Formula; Space group; System; Theory; Remark; Result; experimental value
tetragonal ordered GaMo0.5W0.5O4F; P-4m2; uniaxial strain ε = -0.8% along [100]; HSE06; -; computed VBM–CBM gap 4.87 eV; -
monoclinic Ba2AuIn3; Cm; under 2 GPa pressure; r2SCAN; -; lowest Γ-point phonon frequency excluding acoustic modes (imaginary reported as negative) 40.23 cm-1; -
monoclinic yttrium sesquiselenide; C2/c; -; PET-OMat-S (machine-learned potential); -; V/N 29.1 Å^3/atom; -
Cd2MgS2Te; Imm2; -; mBEEF; -; computed smallest direct gap 1.873 eV; -
trigonal HfNbZnC; P-3m1; -; r2SCAN+SOC; -; formation energy from the elements -0.53 eV/atom; -
ScInGaAl; Pmmm; -; LDA; doubtful: it includes the strain energy of another functional's geometry; formation energy from the elements -0.45 eV/atom; -
cubic thallium(I) iodide; Fm-3m; in the TlAt lattice; SOGGA; -; "⟨ε∞⟩ 6.398; long-wavelength index of refraction (isotropic average) 2.530; birefringence Δn (ne − no) 0.000"; unstrained TlI (Cmcm): electronic permittivity = 7.7 (square of refractive index, labelled sodium D line), refractive index = 2.78 (at 589 nm, 298 K)
orthorhombic Ti3Mn; Immm; -; HSE06; without LO-TO splitting; ω_max(Γ) 299 cm-1; -
cubic W3Zn; Pm-3n; in the Nb3Zn lattice; r2SCAN; -; computed VBM–CBM gap 0.00 eV; -
2H-cuprous aluminate; -; -0.8% equibiaxial strain in (10-10); PBEsol; -; lowest Γ-point phonon frequency excluding acoustic modes (imaginary reported as negative) 69.85 cm-1; -
cubic FePdRhGe; F-43m; -; MS-PBEl; -; "DOS near EF (about ±0.2 eV) 0.803 states/eV per atom; mean Fermi velocity ⟨vF⟩ 3.136 10⁵ m/s; spin polarization around the Fermi energy -31.75 %; max. atomic spin moment ms 3.074 μB"; -
HfRhPtAu; Pmmm; -; PET-OMAD-S (machine-learned potential); -; "G_VRH 101.8 GPa; modulus of elasticity (Hill average) 263.4 GPa; Poisson's ratio (Voigt–Reuss–Hill average) 0.293; longitudinal acoustic velocity (polycrystalline average) 4.440 km s⁻¹; transverse acoustic velocity vT in polycrystalline form 2.402 km s⁻¹; Debye temperature (elastic) 317.8 K"; -
monoclinic ordered ZnSe0.25S0.5Te0.25; Cm; -; HSE06; -; lowest Γ-point phonon frequency excluding acoustic modes (imaginary reported as negative) 53.56 cm-1; -
cubic cesium auride oxide; Pm-3m; -; LDA; -; formation energy from the elements -0.75 eV/atom; -
orthorhombic ordered LaCo2BSi0.5Ge0.5; Amm2; -; HSE06; -; formation energy from the elements -0.32 eV/atom; -
hexagonal Y3RuAl3Si2; P-62m; -; r2SCAN; -; formation energy from the elements -0.83 eV/atom; -
monoclinic ordered Al0.5In0.5NbO4; P2; -; PBEsol; -; electron band mass 1.95 m₀; -
tetragonal NbNi6Cd; P4/mmm; -; HSE06; -; lowest Γ-point phonon frequency excluding acoustic modes (imaginary reported as negative) 110.3 cm-1; -
B1-molybdenum mononitride; -; -; PBEsol; -; V/N 9.9 Å^3/atom; MoN (P63mc): volume = 10.01 Å³/atom (diffraction)
tetragonal ZrNb2W; P4/mmm; -; LDA; -; "DOS near EF (about ±0.2 eV) 1.287 states/eV per atom; mean Fermi velocity ⟨vF⟩ 4.215 10⁵ m/s"; -
tetragonal ordered Nb2.5Ta0.5Sn; P-4m2; -; r2SCAN+SOC; -; computed VBM–CBM gap 0.00 eV; -
CaLa2O4; Fd-3m; -; HSE06; -; "computed smallest direct gap 5.347 eV; mh* (harmonic average over directions) 2.180 m₀"; -
orthorhombic ordered NbAs0.5P0.5; Imm2; -; PBEsol; -; compression modulus 189 GPa; -
3R-LaCuO2; -; uniaxial strain ε = +1% along [11-20]; SCAN0; -; "computed smallest direct gap 4.836 eV; strain energy 0.534 meV atom⁻¹; stress along the uniaxial loading direction (positive for tension) 1.363 GPa"; -